DFT results

r2SCANh run on monoclinic Cu2GeS3 finished: atomic volume = 18 Å³ per atom
PET-OMATPES (a learned potential that was trained on r2SCAN), at its own relaxed structure and not DFT's run on C14 Mn2Hf finished: atomic volume = 14 Å³ per atom; vs lab value: volume 14.79 Å³/atom (diffraction)
HSE06 hybrid DFT run on PtZr in Cmcm finished: atomic volume = 19 Å³ per atom; vs lab value: PtZr (Pm-3m): volume 18.13 Å³/atom (diffraction)
BEEF-vdW run on higher manganese silicide Mn15Si26 finished: atomic volume = 12 Å³ per atom; vs lab value: volume 12.18 Å³/atom (diffraction)
r2SCANh run on eta-Sn4Au in Ccce finished: atomic volume = 25 Å³ per atom; vs lab value: Sn4Au (Aea2): volume 24.84 Å³/atom (diffraction)
BLYP run on thortveitite-type Mn2P2O7 in C2/m finished: atomic volume = 12 Å³ per atom; vs lab value: volume 11.45 Å³/atom (diffraction)
B3LYP run on hcp Ho in P6_3/mmc finished: atomic volume = 32 Å³ per atom; vs lab value: volume 31.12 Å³/atom (diffraction)
r2SCAN meta-GGA run on La10OSe14 in I41/acd finished: atomic volume = 27 Å³ per atom; vs lab value: volume 26.52 Å³/atom (153 K, diffraction)
DFT-LDA run on La2S3 in Pnma finished: atomic volume = 24 Å³ per atom; vs lab value: volume 25.78 Å³/atom (diffraction)
PBE+D3 run on GdCd4O10B3 in Cm finished: atomic volume = 12 Å³ per atom; vs lab value: volume 12.04 Å³/atom (293 K, diffraction)
RPBE run on CaF2 in Fm-3m finished: atomic volume = 15 Å³ per atom; vs lab value: volume 13.59 Å³/atom (298 K, diffraction)
r2SCAN meta-GGA run on 6H-perovskite MgBa3Sb2O9 finished: atomic volume = 14 Å³ per atom; vs lab value: volume 14.21 Å³/atom (diffraction)
AM05 run on Hf2SnC MAX phase in P63/mmc finished: atomic volume = 17 Å³ per atom
r2SCAN-L run on PbPt in P6_3/mmc finished: atomic volume = 23 Å³ per atom; vs lab value: volume 21.49 Å³/atom (diffraction)
optB86b-vdW run on YAB (YAl3(BO3)4) in R32 finished: atomic volume = 9 Å³ per atom; vs lab value: volume 9.02 Å³/atom (diffraction)
vdW-DF3-opt2 run on Au3Tm in Pmmn finished: atomic volume = 19 Å³ per atom; vs lab value: volume 18.83 Å³/atom (diffraction)